DFT results

NiPdSi2 in Pmn2_1 by r2SCAN meta-GGA → shear modulus μ 72 GPa, Young's modulus E 189 GPa
Co3Al3Si in R-3m by r2SCAN meta-GGA → shear modulus μ 101 GPa, Young's modulus E 253 GPa
AgZn2InS4 in I-42m by DFT-LDA → shear modulus μ 26 GPa, Young's modulus E 70 GPa
NaAu2Zn3 in P6/mmm by r2SCAN meta-GGA → shear modulus μ 25 GPa, Young's modulus E 68 GPa
PdSnS in P2_13 by r2SCAN meta-GGA → shear modulus μ 50 GPa, Young's modulus E 128 GPa
Ga2Al4O9 in P-3c1 by DFT (PBEsol) → shear modulus μ 130 GPa, Young's modulus E 329 GPa
α-magnesium silver antimonide by r2SCAN+rVV10 → shear modulus μ 21 GPa, Young's modulus E 58 GPa [experiment: MgAgSb (I-4c2): Young's modulus = 55 GPa (polycrystal, nanostructure, indentation)]
Ba2Zn2(PO4)2(TeO3) in P2_1/c by r2SCAN meta-GGA → shear modulus μ 26 GPa, Young's modulus E 67 GPa
MnTiO3 in R3c by r2SCAN+U+rVV10 → shear modulus μ 79 GPa, Young's modulus E 206 GPa
fcc Ir in Fm-3m by r2SCAN meta-GGA → shear modulus μ 240 GPa, Young's modulus E 594 GPa [experiment: shear modulus = 208.88 GPa (A1 (fcc)), Young's modulus = 517 GPa (fcc, 293 K, static)]
Tl2BaSe2 in R-3m by r2SCAN+rVV10 → shear modulus μ 15 GPa, Young's modulus E 39 GPa
MnP-type cobalt monophosphide by r2SCAN meta-GGA → shear modulus μ 118 GPa, Young's modulus E 296 GPa
Sc5SeS5 in C2/m by r2SCAN meta-GGA → shear modulus μ 56 GPa, Young's modulus E 139 GPa
Ta18PtGe11 in C2 by r2SCAN meta-GGA → shear modulus μ 97 GPa, Young's modulus E 253 GPa
In8W(PF6)7F6 in P-1 by r2SCAN meta-GGA → shear modulus μ 3 GPa, Young's modulus E 9 GPa
AgAuSe in Cmcm by r2SCAN meta-GGA → shear modulus μ 11 GPa, Young's modulus E 29 GPa
gallium antimonate in Cmmm by DFT-LDA → shear modulus μ 105 GPa, Young's modulus E 272 GPa
copper zinc tin sulphide in I-4 by r2SCAN+rVV10 → shear modulus μ 32 GPa, Young's modulus E 84 GPa
Cu2ZnSiTe2S2 in Fmm2 by r2SCAN meta-GGA → shear modulus μ 31 GPa, Young's modulus E 80 GPa
Li2BrCl in P4/mmm by r2SCAN meta-GGA → shear modulus μ 21 GPa, Young's modulus E 51 GPa
spinel zinc manganese oxide by r2SCAN+U → shear modulus μ 64 GPa, Young's modulus E 169 GPa
germanium(II) telluride in Cmcm by r2SCAN+D4 → shear modulus μ 15 GPa, Young's modulus E 37 GPa [experiment: GeTe (R3m): shear modulus = 23.4 GPa (ultrasonic pulse-echo time of flight); GeTe (rhombohedral, R3m): Young's modulus = 58.5 GPa (ceramic, 300 K, derived from ultrasonic sound velocities)]
LiTa2N3 in P6_3/mcm by r2SCAN meta-GGA → shear modulus μ 184 GPa, Young's modulus E 445 GPa
AuAsTe in C2/m by r2SCAN+rVV10 → shear modulus μ 22 GPa, Young's modulus E 57 GPa